Calculated properties

compound  symmetry  case  lab value  theory  remark  result
Mo2B3  Imm2, orthorhombic  -  -  r²SCAN  -  ρ 7.695 g/cm3; mean nearest-neighbor separation 1.987 angstrom; cell length a 3.032 angstrom; unit-cell edge length b 3.083 angstrom; cell length c 10.36 angstrom; average first-shell bond length around the Mo site 2.325 angstrom
Pd2TiO6  P-31m, trigonal  -  -  r²SCAN  -  ρ 6.364 g/cm3; mean nearest-neighbor separation 1.981 angstrom; cell length a 5.025 angstrom; cell length c 4.256 angstrom; average distance from the Ti site to its 6 nearest neighbors 1.979 angstrom
Fe2LaSi2  I4/mmm, tetragonal  -  a = 4.059, c = 10.163 Å (powder X-ray diffraction)  r²SCAN  doubtful  ρ 6.265 g/cm3; mean nearest-neighbor separation 2.446 angstrom; cell length a 4.040 angstrom; cell length c 9.964 angstrom; average distance from the Fe site to its 4 nearest neighbors 2.256 angstrom
Ga3CuIn2O6  C2/m, monoclinic  -  -  r²SCAN  -  ρ 6.826 g/cm3; mean nearest-neighbor separation 2.011 angstrom; cell length a 5.151 angstrom; unit-cell edge length b 8.894 angstrom; cell length c 6.578 angstrom; lattice angle β of the conventional cell 105.0 deg
SrFeN  P4/nmm  -  -  r²SCAN  -  ρ 5.044 g/cm3; mean nearest-neighbor separation 2.051 angstrom; cell length a 3.695 angstrom; cell length c 7.593 angstrom; average first-shell bond length around the Fe site 1.765 angstrom
SnPb3S2Te2  P3m1, trigonal  at a pressure of 6 GPa  -  r²SCAN  -  ρ 8.087 g/cm3; mean nearest-neighbor separation 2.823 angstrom; average distance from the Pb site to its 4 nearest neighbors 2.963 angstrom
CuRuZr4  P4/mmm, tetragonal  -  -  r²SCAN  -  ρ 7.600 g/cm3; mean nearest-neighbor separation 2.846 angstrom; cell length a 3.252 angstrom; cell length c 10.94 angstrom; average distance from the Cu site to its 8 nearest neighbors 2.874 angstrom
V4Zr3HfGe4  I4mm, tetragonal  -  -  r²SCAN  -  ρ 7.826 g/cm3; mean nearest-neighbor separation 2.641 angstrom; cell length a 5.242 angstrom; cell length c 14.62 angstrom; average bond length from Hf to its 5 closest atoms 2.772 angstrom; average bond length from Zr to its 5 closest atoms 2.773 angstrom
Al6TaNb  C2/m, monoclinic  -  -  r²SCAN  -  ρ 5.761 g/cm3; mean nearest-neighbor separation 2.709 angstrom; cell length a 9.363 angstrom; unit-cell edge length b 3.835 angstrom; cell length c 7.669 angstrom; lattice angle β of the conventional cell 114.2 deg
Sc2LiNaTe4  I-4, tetragonal  -  -  r²SCAN  -  ρ 3.595 g/cm3; mean nearest-neighbor separation 2.832 angstrom; cell length a 6.798 angstrom; cell length c 12.60 angstrom; average distance from the Sc site to its 4 nearest neighbors 2.789 angstrom
Ag3TiRh4  P4/mmm  -  -  r²SCAN  -  ρ 10.72 g/cm3; mean nearest-neighbor separation 2.717 angstrom; cell length a 3.934 angstrom; cell length c 7.833 angstrom; average distance from the Ag site to its 8 nearest neighbors 2.779 angstrom
Cu3Ba2  R-3m, rhombohedral  -  -  r²SCAN  -  ρ 5.384 g/cm3; mean nearest-neighbor separation 2.994 angstrom; cell length a 4.438 angstrom; cell length c 25.24 angstrom; average first-shell bond length around the Cu site 2.922 angstrom
B4P2AsSb  P3m1, trigonal  -  -  r²SCAN  -  ρ 4.563 g/cm3; mean nearest-neighbor separation 2.027 angstrom; cell length a 3.367 angstrom; cell length c 11.19 angstrom; average distance from the B site to its 4 nearest neighbors 2.076 angstrom
Ga4InRhY  P4/mmm, tetragonal  -  -  r²SCAN  -  ρ 7.362 g/cm3; mean nearest-neighbor separation 2.697 angstrom; cell length a 4.396 angstrom; cell length c 6.833 angstrom; average distance from the Rh site to its 8 nearest neighbors 2.558 angstrom
B3As2Sb  P-4m2, tetragonal  -  -  r²SCAN  -  ρ 5.572 g/cm3; mean nearest-neighbor separation 2.129 angstrom; cell length a 3.493 angstrom; cell length c 14.85 angstrom; average distance from the As site to its 4 nearest neighbors 2.105 angstrom
TlMgLiO3  Imm2, orthorhombic  -  -  r²SCAN  -  ρ 7.060 g/cm3; mean nearest-neighbor separation 2.094 angstrom; cell length a 3.186 angstrom; unit-cell edge length b 4.261 angstrom; cell length c 9.829 angstrom; average distance from the Tl site to its 6 nearest neighbors 2.281 angstrom
Pb4O2F2IBr  Cmm2, orthorhombic  -  -  HSE06  -  ρ 7.809 g/cm3; mean nearest-neighbor separation 2.585 angstrom; cell length a 5.887 angstrom; unit-cell edge length b 13.47 angstrom; cell length c 5.930 angstrom; average bond length from I to its 20 closest atoms 3.876 angstrom
BaPtO3 (barium platinate)  Cmcm, orthorhombic  -  -  HSE06  -  ρ 9.344 g/cm3; mean nearest-neighbor separation 2.158 angstrom; cell length a 3.238 angstrom; unit-cell edge length b 10.86 angstrom; cell length c 7.691 angstrom; average bond length from Ba to its 8 closest atoms 2.687 angstrom
chalcopyrite ZnSiP2  I-42d  -  density 3.39 g/cm³ (X-ray), a = 5.4, c = 10.441 Å (chalcopyrite, 298 K)  PBEsol  -  ρ 3.443 g/cm3; mean nearest-neighbor separation 2.278 angstrom; cell length a 5.357 angstrom; cell length c 10.45 angstrom; average distance from the Si site to its 4 nearest neighbors 2.255 angstrom
Au2AsPS8  C2, monoclinic  -  -  r²SCAN  -  ρ 4.375 g/cm3; mean nearest-neighbor separation 2.169 angstrom; cell length a 8.974 angstrom; unit-cell edge length b 7.344 angstrom; cell length c 8.831 angstrom; lattice angle β of the conventional cell 99.39 deg
Ti3TaNb4Si4  C2/m, monoclinic  -  -  r²SCAN  -  ρ 7.012 g/cm3; mean nearest-neighbor separation 2.631 angstrom; cell length a 5.171 angstrom; unit-cell edge length b 14.32 angstrom; cell length c 5.172 angstrom; lattice angle β of the conventional cell 90.72 deg
LaGaSi  Pmmm  -  -  r²SCAN  -  ρ 5.819 g/cm3; mean nearest-neighbor separation 2.687 angstrom; cell length a 4.170 angstrom; unit-cell edge length b 4.485 angstrom; cell length c 7.223 angstrom; average distance from the La site to its 12 nearest neighbors 3.290 angstrom
Pb4Cr  Im-3m, cubic  -  -  r²SCAN  not the ground state  ρ 9.822 g/cm3; mean nearest-neighbor separation 2.892 angstrom; cell length a 6.678 angstrom; average distance from the Pb site to its 2 nearest neighbors 2.892 angstrom
Nb2MoS5Se  Cm  -  -  r2SCAN+D3(BJ)  -  ρ 4.990 g/cm3; mean nearest-neighbor separation 2.447 angstrom; cell length a 17.13 angstrom; unit-cell edge length b 3.299 angstrom; cell length c 6.436 angstrom; lattice angle β of the conventional cell 107.5 deg
Cd5SeTe4  I-4, tetragonal  -  -  r²SCAN  -  ρ 5.645 g/cm3; mean nearest-neighbor separation 2.753 angstrom; cell length a 10.23 angstrom; cell length c 6.471 angstrom; average distance from the Cd site to its 4 nearest neighbors 2.804 angstrom
Hg2Zn2S3Se  P3m1  -  -  r²SCAN  -  ρ 6.270 g/cm3; mean nearest-neighbor separation 2.424 angstrom; cell length a 4.006 angstrom; cell length c 13.47 angstrom; average distance from the Hg site to its 4 nearest neighbors 2.579 angstrom
LaRhAs  P63/mmc  -  -  r²SCAN  -  ρ 7.952 g/cm3; mean nearest-neighbor separation 2.720 angstrom; cell length a 4.263 angstrom; cell length c 8.404 angstrom; average distance from the Rh site to its 3 nearest neighbors 2.461 angstrom
BaLi2Se2  P-3m1, trigonal  -  -  r²SCAN  -  ρ 4.015 g/cm3; mean nearest-neighbor separation 2.703 angstrom; cell length a 4.458 angstrom; cell length c 7.428 angstrom; average distance from the Se site to its 4 nearest neighbors 2.674 angstrom
SrMnRhP2  I-4m2  -  -  PBEsol  -  ρ 5.988 g/cm3; mean nearest-neighbor separation 2.457 angstrom; cell length a 3.920 angstrom; cell length c 11.10 angstrom; average distance from the Rh site to its 4 nearest neighbors 2.267 angstrom
ZnPtNiLa2  Cm, monoclinic  -  -  PBEsol  -  ρ 9.489 g/cm3; mean nearest-neighbor separation 2.724 angstrom; average bond length from Ni to its 10 closest atoms 2.896 angstrom; average bond length from Pt to its 10 closest atoms 2.913 angstrom
AgPd2Sc3  P4/mmm, tetragonal  -  -  r²SCAN  -  ρ 6.795 g/cm3; mean nearest-neighbor separation 2.868 angstrom; cell length a 3.325 angstrom; cell length c 10.07 angstrom; average distance from the Ag site to its 8 nearest neighbors 2.963 angstrom
YBa  Pmmn, orthorhombic  -  -  PBEsol  -  ρ 4.826 g/cm3; mean nearest-neighbor separation 3.741 angstrom; cell length a 3.800 angstrom; unit-cell edge length b 6.040 angstrom; cell length c 6.784 angstrom; average distance from the Y site to its 12 nearest neighbors 3.794 angstrom